First-principles data

## Ag8Tl (I4/mmm, tetragonal)
r²SCAN results
D_calc: 10.87 g/cm³
⟨d_NN⟩ (Tl site, 12-fold coordination): 2.988 Å

## F (Cmce)
HSE06+D3 results
calculated band gap E_g: 6.44 eV

## CdHgZn4S6 (P3m1, trigonal)
GW (G₀W₀@r²SCAN) results
calculated direct band gap: 1.798 eV

## Sr4ZnCdPb4O2S12 (P-4, tetragonal)
GGA-PBEsol results
remark: doubtful
static relative permittivity: 12.5

## KCrS2O8 (P-3)
PBEsol+U+SOC results
total magnetic moment per atom: 0.25 μB per atom
experiment: saturation moment per atom 0.25 μB (powder, 1.8 K, magnetisation against field)

## Mn2Ir3Ge (P-3m1), at 6 GPa
LDA results
total magnetic moment per atom: 1.45 μB per atom

## Ga3Al3Sb2PAs3 (Cm, monoclinic)
PET-MAD-S 1.6+D3(BJ) (machine-learned potential) results
mean atomic volume: 23.9 Å³/atom

## HfTiIr6 (Fm-3m)
GGA-PBEsol results
formation energy from the elements: -0.76 eV atom⁻¹

## LaCu2Ga (P63/mmc, hexagonal)
AM05 results
electronic DOS in a window of about ±0.2 eV centered on the Fermi energy: 0.812 states/eV per atom

## C22H18N4O6S2 (P21/c)
rVV10 results
mean atomic volume: 9.7 Å³/atom
experiment: volume 9.99 Å³/atom (123 K, diffraction)

## ZrPtO4 (I41md, tetragonal)
GGA-PBEsol results
mean atomic volume: 11.8 Å³/atom

## NaBaZnBi (F-43m, cubic)
GGA-PBEsol results
calculated band gap E_g: 0.52 eV

## WN (P63mc, hexagonal)
GGA-PBEsol results
mean atomic volume: 10.0 Å³/atom
experiment: WN (P-6m2): volume 10.23 Å³/atom (diffraction)

## CrRh5 (Cmmm, orthorhombic)
rVV10 results
total magnetic moment per atom: 0.12 μB per atom

## SiGe (P-4m2), +0.5% biaxial strain in the (100) plane
HSE06 results
mean atomic volume: 21.5 Å³/atom

## Co4PtNi3 (C2/m, monoclinic)
GGA-PBEsol results
electronic DOS in a window of about ±0.2 eV centered on the Fermi energy: 1.151 states/eV per atom
spin polarization ratio near the Fermi energy: -69.62 %
highest spin moment of any atom: 1.829 Bohr magnetons